Calculated properties

When Ca3Al2Si3O12 (Ia-3d) is measured, the C44 is 105 GPa (295 K, Brillouin scattering). According to r2SCAN+D4, Ca3Al2Si3O12 (Ia-3d) has a second-order elastic constant C33 of 332 GPa, a second-order elastic constant C44 of 106 GPa and a second-order elastic constant C66 of 106 GPa.
According to r2SCAN+rVV10, YCu₂ (Imma) has a second-order elastic constant C33 of 127 GPa, a second-order elastic constant C44 of 12.6 GPa and a second-order elastic constant C66 of 12.6 GPa.
According to AM05, filled skutterudite CeFe4P12 (Im-3) has a second-order elastic constant C33 of 395 GPa, a second-order elastic constant C44 of 137 GPa and a second-order elastic constant C66 of 137 GPa.
Experiment gives ThO2 (Fm-3m) a C44 of 79 GPa (single crystal, ultrasonic pulse echo). According to r2SCAN0, ThO₂ (Fm3̄m) has a second-order elastic constant C33 of 394 GPa, a second-order elastic constant C44 of 82.2 GPa and a second-order elastic constant C66 of 82.2 GPa.
In experiments on Fe (Im-3m), the C44 is 116.4 GPa (α, single crystal). According to AM05, bcc Fe (Im3̄m) has a second-order elastic constant C33 of 326 GPa, a second-order elastic constant C44 of 132 GPa and a second-order elastic constant C66 of 132 GPa.
At the BLYP level, InNbO₄ (P2/c) shows a second-order elastic constant C33 of 256 GPa, a second-order elastic constant C44 of 63.5 GPa and a second-order elastic constant C66 of 37.9 GPa.
At the B3LYP level, SmAlO3 (Pnma) shows a second-order elastic constant C33 of 383 GPa, a second-order elastic constant C44 of 144 GPa and a second-order elastic constant C66 of 154 GPa.
Experimentally, TiN (Fm-3m) has a C44 of 170 GPa (cubic). According to DFT-r2SCAN, rock-salt TiN (Fm-3m) has a second-order elastic constant C33 of 621 GPa, a second-order elastic constant C44 of 179 GPa and a second-order elastic constant C66 of 179 GPa.